Simulation summary

formula; space group; case; functional; remark; result; observed
ScHfZr2Ti4; Amm2, orthorhombic; -; TM; -; electronic density of states near the Fermi level (within about 0.4 eV) 1.134 states/eV per atom; -
Sc3Pd2; P4/mbm, tetragonal; (100) surface, 7.3 Å film; BLYP; -; electronic density of states near the Fermi level (within about 0.2 eV) 1.327 states/eV per atom; -
MgSc2Hf; R-3m, rhombohedral; neutral Sc-on-Hf antisite (ScHf), 36-atom cell; DFT-LDA; -; electronic density of states near the Fermi level (within about 0.4 eV) 1.293 states/eV per atom; -
ordered Hg0.6Zn0.4Te; C2, monoclinic; (100) surface, 5.0 Å film; r2SCAN+D3(BJ); -; IP 5.2 eV; -
rutile PbO2; -; (100) surface, 10.0 Å film; DFT (PBEsol); -; calculated smallest direct gap 0.451 eV; -
Rb2NaP; P63/mmc; (10-10) surface, 18.2 Å film; BLYP; -; surface energy 0.4 J/m2; -
CaMoSiO5; C2/c; -; DFT (PBEsol); doubtful: the moment doesn't fit the electron count, so bands are partly filled on this k-mesh; highest spin magnetic moment among all atomic sites 0.934 Bohr magnetons; -
LaRh2P2; P3221, trigonal; neutral La self-interstitial (La_i), 30-atom cell, from the pure elements; r2SCAN meta-GGA; -; defect formation enthalpy ΔHf 3.1 eV; -
Hf4CuGaC2; P-6m2, hexagonal; Zn replacing Cu (ZnCu), 1 in 4; optB88-vdW; -; electronic density of states near the Fermi level (within about 0.4 eV) 0.487 states/eV per atom; -
TlCdSbBr6; P312, trigonal; neutral vacant Br site (VBr), 27-atom cell; r2SCAN meta-GGA; -; "net spin magnetic moment per cell 1 Bohr magnetons; highest spin magnetic moment among all atomic sites 0.436 Bohr magnetons"; -
InSeF; C2/m, monoclinic; -; DFT-LDA; without LO-TO splitting; highest Γ-point phonon frequency 369 cm^-1; -
Ca4PtBiO; I4mm, tetragonal; neutral vacant O site (VO), 35-atom cell; DFT (PBEsol); -; electronic density of states near the Fermi level (within about 0.4 eV) 0.379 states/eV per atom; -
Mg2Ir5GaB2; P4/mbm, tetragonal; Zn replacing Ga (ZnGa), 1 in 4; r2SCAN meta-GGA; -; electronic density of states near the Fermi level (within about 0.4 eV) 0.285 states/eV per atom; -
NbRu3; P63/mmc, hexagonal; -; DFT (PBEsol); -; electronic density of states near the Fermi level (within about 0.2 eV) 1.331 states/eV per atom; -
Au3In4Sn2; I-4m2, tetragonal; (100) surface, 9.3 Å film; PBEsol+D3(BJ); -; electronic density of states near the Fermi level (within about 0.2 eV) 0.425 states/eV per atom; -
CuAsTe3; P21, monoclinic; Bi replacing As (BiAs), 1 in 8; r2SCAN meta-GGA; -; "a 4.269 Å; lattice parameter b 7.166 Å; c-axis lattice parameter 9.751 Å; ⟨d⟩ from the doped site to its 6 NNs 3.161 Å; relative change in mean atomic volume 2.550 %"; -
C15 NbCo2; -; Be replacing Co (BeCo), 1 in 16; rev-vdW-DF2; doubtful: it includes the strain energy of another functional's geometry; energy of substitution -0.5 eV; -
Ti6O2N; P42/mnm, tetragonal; -; r2SCAN meta-GGA; -; mean atomic volume 12 Å³/atom; -
Ta8AgAu3; P1; -; DFT (PBEsol); doubtful: it relaxed to a cell whose proportions differ from the given one's by over 8%; mean atomic volume 17 Å³/atom; -
K2RbTlCd2Si2S8; P222; -; r2SCAN meta-GGA; -; CBM effective mass 0.53 m₀; -
stannite Cu2CdSnSe4; I-42m; Mn substituting for Cu, 10% Mn; DFT-LDA; doubtful: the moment doesn't fit the electron count, so bands are partly filled on this k-mesh; "net spin magnetic moment per cell 4.491 Bohr magnetons; highest spin magnetic moment among all atomic sites 4.531 Bohr magnetons"; -
scheelite-type CaMoO4; -; (001) surface, 11.3 Å film; DFT (PBEsol); -; surface energy 0.5 J/m2; -
Rh2Co3; I4/mmm; (101) surface, 7.7 Å film; r2SCAN meta-GGA; -; calculated electronic band gap 0.0 eV; -
Sc4PS4; I4/m, tetragonal; neutral vacant S site (VS), 36-atom cell; r2SCAN meta-GGA; -; electronic density of states near the Fermi level (within about 0.4 eV) 0.339 states/eV per atom; -
SrPO3F; P21/c, monoclinic; -; DFT (PBEsol); without LO-TO splitting; highest Γ-point phonon frequency 1171 cm^-1; highest zone-centre phonon = 1192 cm⁻¹ (powder, ATR infrared spectroscopy)
Co4Cu; I4/m, tetragonal; -; r2SCAN meta-GGA; -; "electronic density of states near the Fermi level (within about 0.2 eV) 0.773 states/eV per atom; degree of spin polarisation around EF -67.12 %; highest spin magnetic moment among all atomic sites 1.923 Bohr magnetons"; -
ScPdIn2; -; thin film exposing the (001) face, about 11 Å thick (on the ordered crystal's own axes), with Mg for the outermost In; r2SCAN meta-GGA; -; calculated electronic band gap 0.0 eV; -
ZrTi3Ta6Si8; P1, triclinic; -; r2SCAN meta-GGA; -; "D_calc 9.008 g/cm³; average nearest-neighbor distance 2.526 Å; a 6.584 Å; lattice parameter b 6.765 Å; c-axis lattice parameter 6.776 Å; average distance d_avg from Ti to the 12 nearest atoms 2.962 Å"; -
Au3Cu2; C2/m, monoclinic; -; PET-MAD-S 1.6 (machine-learned potential); -; minimum optical phonon frequency ω_min at the Γ point (imaginary modes negative) 68.70 cm^-1; -
Nb2C; P-3m1, trigonal; -; mBEEF; -; mean atomic volume 14 Å³/atom; -
SrSn5Te6; C2/m; -; SevenNet-0 (machine-learned potential); -; formation energy -0.5 eV/atom; -
NbW2MoCo8; P-4m2, tetragonal; neutral vacant Co site (VCo) (site 1 of 2), 24-atom cell; BEEF-vdW; -; "electronic density of states near the Fermi level (within about 0.4 eV) 1.555 states/eV per atom; degree of spin polarisation around EF -18.89 %; net spin magnetic moment per cell 16.36 Bohr magnetons; highest spin magnetic moment among all atomic sites 1.283 Bohr magnetons"; -